With rVV10, we obtain for orthorhombic Sb2Se3 in Pnma a longitudinal speed of sound of 2.74 km/s, a transverse speed of sound of 1.38 km/s and a Debye temperature of 144 K. In experiments on it, the Debye temperature is 240 K (orthorhombic).
With vdW-DF-cx, we obtain for NdB6 in Pm-3m an elastic constant C33 of 467 GPa, an elastic constant C44 of 63.7 GPa and an elastic constant C66 of 63.7 GPa. In the lab, NdB6 (Pm-3m) shows a C44 of 59 GPa (single crystal, 200 K, ultrasonic).
Calculations on Pb7Bi4Se13 in C2/m with LDA yield a lattice constant a of 13.851 Å, a lattice constant b of 4.168 Å, a lattice constant c of 23.200 Å and a cell angle β of 96.74 degrees. Measurements on Pb7Bi4Se13 (C2/m) find a = 13.991, b = 4.262, c = 23.432 Å (300 K, on the paper's own axes).
Calculations on TmPt3 in Pm-3m with B3LYP yield an energy of formation of -1.25 eV/atom. When it is measured, the formation enthalpy is -364 kJ/mol (give or take 0.022, by direct synthesis calorimetry).
Calculations on Cd12Ge17B8O58 in P-4 with AM05 yield a lattice constant a of 14.978 Å and a lattice constant c of 4.724 Å. As measured, it has a = 14.928, c = 4.697 Å (293 K, diffraction).
With HSEsol, we obtain for Rb3Sb2Br9 in P-3m1 a lattice constant a of 7.792 Å and a lattice constant c of 9.577 Å. As measured, it has a = 7.939, c = 9.718 Å (diffraction).
With vdW-DF3-opt2, we obtain for EuB6 in Pm-3m an energy of formation of -0.49 eV/atom.
With vdW-DF-cx, we obtain for SrTa2O6 in Pnma a calculated least direct gap of 3.36 eV. Measurements on it find a band gap of 4.4 eV (orthorhombic).
Calculations on α-SrAl2O4 (structure from r2SCAN relaxation) with r²SCAN with independent particles and HSE06's gap, where absorption reaches 1 per μm (remark: by direct transitions alone, 0.65 eV above the indirect gap) yield a calculated optical gap of 6.60 eV. Measurements on it find a band gap of 6.5 eV.
Calculations on Fe2SiO4 in Pnma with r²SCAN+rVV10 yield a bulk modulus of 145 GPa. Experiment gives it a bulk modulus of 136.7 GPa (300 K, isothermal, isotropic average).
Calculations on antifluorite K2S with revPBE yield a volume of 36.5 Å³/atom. Measurements on it find a volume of 33.65 Å³/atom (diffraction).
Calculations on rhombohedral TiF3 in R-3c with optB88-vdW yield a volume of 14.3 Å³/atom. Experimentally, it has a volume of 14.53 Å³/atom (diffraction).
With r²SCAN+D4, we obtain for Ti2SnC MAX phase a lattice constant a of 3.155 Å and a lattice constant c of 13.700 Å. Experiment gives it a = 3.163, c = 13.679 Å (211 MAX phase).
Calculations on grossular (Ca3Al2Si3O12) with r²SCAN, Reuss's bound at 300 K yield a bulk modulus of 164 GPa. In experiments on it, the bulk modulus is 169 GPa (garnet, 298 K).
With LDA, we obtain for Ba2YGaTe5 in Cmc2_1 a lattice constant a of 4.393 Å, a lattice constant b of 19.698 Å and a lattice constant c of 13.720 Å. In experiments on it, a = 4.441, b = 20.035, c = 14.053 Å (153 K, diffraction, on the paper's own axes).
With PBE+D3, we obtain for YbCl2 in Pbca a calculated band gap of 1.03 eV.